First-principles data

Rb3OsO5 [Cmcm]
functional: r²SCAN
formation energy: -1.57 eV per atom

Zr5Mo [P4/mmm]
functional: r²SCAN
formation energy: 0.06 eV per atom

PoO(SeO3) [Ima2]
functional: r²SCAN
formation energy: -0.96 eV per atom

KSnBrF2 [P21/m]
functional: r2SCAN+rVV10
formation energy: -2.26 eV per atom

Mg2Pt8Sb [P4/mmm]
functional: r²SCAN
formation energy: -0.56 eV per atom

LiThAlSi2 [I-4m2]
functional: r²SCAN
formation energy: -0.50 eV per atom

Ca2Ni4InAs3 [P-4m2]
functional: r²SCAN
formation energy: -0.62 eV per atom

YAu2 [I4/mmm]
functional: r²SCAN
formation energy: -0.92 eV per atom
observed: formation enthalpy -253.8 kJ/mol (high-temperature direct synthesis calorimetry)

BaLa2Co [P-3m1]
functional: r²SCAN
formation energy: 0.04 eV per atom

Y4ScIn3 [R-3m]
functional: r²SCAN
formation energy: -0.47 eV per atom

Rb3La3PaS8 [R-3m]
functional: r2SCAN+rVV10
formation energy: -2.12 eV per atom

Ba2Sr2Cu [P4/mmm]
functional: r²SCAN
formation energy: 0.03 eV per atom

K2BaMnBr6 [P21/c]
functional: r2SCAN+U+rVV10
formation energy: -1.89 eV per atom

PdPt6Cu [P4/mmm]
functional: r²SCAN
formation energy: -0.09 eV per atom

ScPt2In [Cmcm]
functional: r²SCAN
formation energy: -0.99 eV per atom

ScNi3 [Pm-3m]
functional: r²SCAN
formation energy: -0.36 eV per atom

Th2ZrB6C3 [P6/mmm]
functional: r²SCAN
formation energy: -0.67 eV per atom

La6IrPt2N [P21/c]
functional: r²SCAN
formation energy: -1.00 eV per atom

Ca6Sb2ON [Fm-3m]
functional: r²SCAN
formation energy: -1.58 eV per atom

C32H26F10N2O4 [P-1]
functional: r2SCAN+rVV10
formation energy: -0.42 eV per atom

BaGaSi [P63/mmc]
functional: r²SCAN
formation energy: -0.56 eV per atom

BaAu3Bi [C2/m]
functional: r2SCAN+rVV10
formation energy: -0.49 eV per atom

C8H12N6NiO6 [P21/c]
functional: r2SCAN+rVV10
formation energy: -0.46 eV per atom

LaTaN3 [P21/c]
functional: r²SCAN
formation energy: -1.37 eV per atom

Fr2NaCmI6 [Fm-3m]
functional: r2SCAN+rVV10
formation energy: -1.63 eV per atom

AuGa2Se4 [P-42m]
functional: r2SCAN+rVV10
formation energy: -0.42 eV per atom

BaSrSb3 [Pnna]
functional: r2SCAN+rVV10
formation energy: -0.97 eV per atom

Nd3Cu4Ge4 [Immm]
functional: r²SCAN
formation energy: -0.66 eV per atom

CuV2F12 [P-1]
functional: r2SCAN+U+rVV10
formation energy: -2.61 eV per atom

CsCuNiF5 [Imma]
functional: r2SCAN+U
formation energy: -2.35 eV per atom

Y3MgAgAu2In2 [Amm2]
functional: r²SCAN
formation energy: -0.72 eV per atom

NiRh6Pt [P4/mmm]
functional: r²SCAN
formation energy: 0.01 eV per atom